Simulation summary

[GFN1-xTB (tight binding)] 3R-MoSSe (space group No. 160) (remark: doubtful: it relaxed to a cell whose proportions differ from the given one's by over 8%): average volume per atom = 18.8 A^3/atom
[MACE-MPA-0 (machine-learned potential)] rutile GeO2, +2.4% biaxial strain parallel to (001): average volume per atom = 10.1 A^3/atom; vs experiment: unstrained GeO2 (P42/mnm): volume = 9.23 Å³/atom (diffraction)
[PET-OMAD-S (machine-learned potential)] ordered Sc0.5In0.5N (space group No. 12): average volume per atom = 11.9 A^3/atom
[PET-MAD-S 1.6+D3(BJ) (machine-learned potential)] ordered In0.5Ga0.5Se (space group No. 156): average volume per atom = 26.7 A^3/atom
[PET-OMat-S (machine-learned potential)] ordered PdGe0.5Si0.5 (space group No. 11), +1.5% [010] uniaxial strain: average volume per atom = 15.9 A^3/atom
[DFT-PBE] ZnGa2Se2Te2 (space group No. 5): average volume per atom = 28.9 A^3/atom
[LAK] TaGe (space group No. 119): average volume per atom = 18.4 A^3/atom
[DFT-PBE] ordered Sn0.5Si0.5O2 (space group No. 4): average volume per atom = 14.9 A^3/atom
[DFT-PBEsol] In2GaAlP4 (space group P1), P1 order with 58% unlike pairs: average volume per atom = 22.7 A^3/atom
[DFT-PBE] Co3Ni2Si10 (space group I4/mmm): average volume per atom = 12.9 A^3/atom
[PBE+U] Sr2LuV3O8 (space group No. 99): average volume per atom = 13.0 A^3/atom
[SevenNet-l3i5 (machine-learned potential)] ordered ZrGe0.5Si0.5O4 (space group No. 35): average volume per atom = 11.0 A^3/atom
[DFT-PBEsol] LaFeO3 (space group Pm-3m): average volume per atom = 11.1 A^3/atom; vs experiment: LaFeO3 (Pnma): volume = 12.14 Å³/atom (275 K, diffraction)
[DFT-PBEsol] CoNiCu2 (space group No. 44): average volume per atom = 10.9 A^3/atom
[CHGNet 0.3.0 (machine-learned potential)] La2YLuO6 (space group No. 156): average volume per atom = 14.9 A^3/atom
[PET-OMat-S (machine-learned potential)] Fe4PtNi3 (space group C2/m), +2% biaxial strain in the (001) plane: average volume per atom = 12.3 A^3/atom
[DFT-PBEsol] Cr2AlB2 MAB phase: average volume per atom = 9.2 A^3/atom
[GFN1-xTB (tight binding)] zinc-blende Si0.5Ge0.5 (space group No. 216): average volume per atom = 23.1 A^3/atom
[AM05] paraelectric LiNbO3 (space group No. 167): average volume per atom = 10.9 A^3/atom; vs experiment: volume = 10.29 Å³/atom (diffraction)
[DFT-r2SCAN] LuPtSn (space group No. 189), +2% biaxial strain parallel to (0001): average volume per atom = 21.0 A^3/atom
[DFT-PBEsol] Ni3B (space group No. 62), -1.2% [010] uniaxial strain: average volume per atom = 9.1 A^3/atom; vs experiment: unstrained Ni3B (Pnma): volume = 9.48 Å³/atom (293 K, diffraction)
[CHGNet 0.3.0 (machine-learned potential)] ordered Ba0.5Ca0.5HfO3 (space group No. 25): average volume per atom = 14.5 A^3/atom
[DFT-PBEsol] vacancy-ordered double perovskite Cs2TeI6: average volume per atom = 43.5 A^3/atom
[DFT (LDA)] wurtzite ZnSe (space group P63mc), -0.8% uniaxial strain along [0001]: average volume per atom = 21.6 A^3/atom; vs experiment: unstrained ZnSe (P63mc): volume = 22.39 Å³/atom (diffraction)